InAl<sub>2</sub>P<sub>3</sub> (#156), -2.4% biaxial strain in the (0001) plane / GW (G₀W₀@PBE) / calculated band gap: 1.61 eV
Mg3Zn2O5 (R-3m), -1.5% biaxial strain in the (0001) plane / MACE-MPA-0+D3(BJ) (machine-learned potential) / volume: 9.4 A^3/atom
ordered Sn<sub>0.5</sub>Si<sub>0.5</sub>C (#115), +2.4% biaxial strain in the (001) plane, other dimensions held / PBE0 / calculated E<sub>g</sub>^dir: 3.403 eV
Hf<sub>2</sub>ZrV<sub>2</sub>Se<sub>10</sub> (#160) / DFT (PBE) / total magnetic moment per atom: 0.25 Bohr magnetons per atom
AuScHg<sub>2</sub> (#225) / DFT (PBE) / B<sub>0</sub>: 87 GPa
BaSO3 (P21/m) / DFT-LDA (remark: doubtful: it includes the strain energy of another functional's geometry) / heat of formation: -2.55 eV/atom [expt.: formation enthalpy = -282.6 kcal/mol (298 K)]
TiNbCN (#160) / PET-OMAD-S (machine-learned potential) / volume: 10.2 A^3/atom
AlAg (#221) / AM05 / density of states within about 0.2 eV of the Fermi energy: 0.448 states/eV per atom / ⟨v<sub>F</sub>⟩: 8.453 10⁵ m/s
MnFePd<sub>3</sub>Ni<sub>3</sub> (#99), -0.5% biaxial strain in the (001) plane / DFT-LDA / density of states within about 0.2 eV of the Fermi energy: 0.749 states/eV per atom / spin polarization around the Fermi energy: -30.47 % / largest single-site spin moment (m<sub>max</sub>): 3.494 μ_B
AgSn (#156) / DFT (PBEsol) / heat of formation: 0.07 eV/atom
YPdC<sub>2</sub> (#38) / PET-OMat-S (machine-learned potential) / heat of formation: -0.23 eV/atom
rutile HfO2 (P42/mnm), -2% biaxial strain in the (001) plane / DFT (PBE) / strain component in the direction normal to (001): 1.333 %
antifluorite Rb2Se (Fm-3m), at 2 GPa / GW (G₀W₀@PBE) / calculated E<sub>g</sub>^dir: 3.959 eV
Ge<sub>3</sub>HfTi<sub>2</sub>O<sub>9</sub> (#99) / DFT (PBE) (remark: without LO-TO splitting) / highest phonon wavenumber at q = 0 (without LO–TO splitting): 922 cm^-1
ordered Mg<sub>0.5</sub>Zn<sub>0.5</sub>O (#156) / rigid-ion Morse (force field) (remark: without LO-TO splitting) / highest phonon wavenumber at q = 0 (without LO–TO splitting): 637 cm^-1
LiFeP2O7 (P21), spins ferromagnetic / DFT (r2SCAN) / calculated band gap: 2.48 eV [expt.: LiFeP2O7 (P21): optical gap = 2.58 eV (single crystal, absorption edge in optical transmission)]
hexagonal Cu1 Mg1 O2 (P-6m2), under biaxial strain of +2% in the (0001) plane / DFT (PBEsol) (remark: doubtful) / elastic strain energy: 4.335 meV per atom / direction-averaged in-plane stress σ<sub>ip</sub> (positive for tension): 4.121 GPa
Bi<sub>2</sub>IrFeO<sub>6</sub> (#99) / MACE-MPA-0 (machine-learned potential) / lowest optical-branch frequency at the BZ center (negative for an imaginary mode): -99.18 cm^-1
BaSr2Ti3O9 (P-3m1), +1% biaxial strain in the (0001) plane, other dimensions held / DFT (PBEsol) / hole effective mass m<sub>h</sub>* harmonically averaged over directions: 1.156 m_e / elastic strain energy: 2.932 meV per atom / direction-averaged in-plane stress σ<sub>ip</sub> (positive for tension): 4.231 GPa
V2AlC MAX phase (P63/mmc), +1% biaxial strain in the (0001) plane / DFT (r2SCAN) / density of states within about 0.2 eV of the Fermi energy: 0.556 states/eV per atom / elastic strain energy: 2.450 meV per atom / direction-averaged in-plane stress σ<sub>ip</sub> (positive for tension): 3.462 GPa
SiSn (P63mc), -1% uniaxial strain along [1-100] / DFT (PBE) / volume: 28.0 A^3/atom
zinc blende cadmium sulfide (#216) / DFT-LDA / volume: 24.1 A^3/atom [expt.: volume = 24.81 Å³/atom (diffraction)]
ZrTaSi<sub>2</sub> (#166) / PET-MAD-S 1.6 (machine-learned potential) / B<sub>0</sub>: 139 GPa
Zn4SSe2Te (P3m1) / DFT (r2SCAN) / electron effective mass m*: 0.15 m_e
B<sub>2</sub>CSe (#156), on the lattice of B2CS / rev-vdW-DF2 / lowest optical-branch frequency at the BZ center (negative for an imaginary mode): 172.0 cm^-1
KLaRu2O6 (I-42m), +1.5% biaxial strain in the (001) plane / DFT (PBEsol) (remark: doubtful) / volume: 11.9 A^3/atom
α-lithium aluminate / GW (G₀W₀@PBE) / calculated E<sub>g</sub>^dir: 9.364 eV
ScSbSeTe<sub>2</sub> (#11), -3% biaxial strain in the (001) plane / hybrid DFT (HSE06) / calculated band gap: 1.31 eV
Ti4TeS3 (P-6m2) / GFN1-xTB (tight binding) / density of states within about 0.2 eV of the Fermi energy: 4.510 states/eV per atom
Li<sub>2</sub>TaSbO<sub>6</sub> (#146) / vdW-DF-C09 (remark: doubtful) / hole effective mass m<sub>h</sub>* harmonically averaged over directions: 2.148 m_e
Cd<sub>2</sub>Pb<sub>3</sub>Se<sub>2</sub>Te<sub>3</sub> (#8) / DFT (r2SCAN) / D<sub>calc</sub>: 6.260 g/cm³ / average nearest-neighbor distance ⟨d<sub>NN</sub>⟩: 2.822 Å / cell length a: 13.75 Å / cell length b: 4.526 Å / unit cell dimension c: 13.33 Å / conventional-cell β: 117.5 °
ordered HgS<sub>0.5</sub>Se<sub>0.5</sub> (#156) / DFT (PBEsol) (remark: without LO-TO splitting) / highest phonon wavenumber at q = 0 (without LO–TO splitting): 243 cm^-1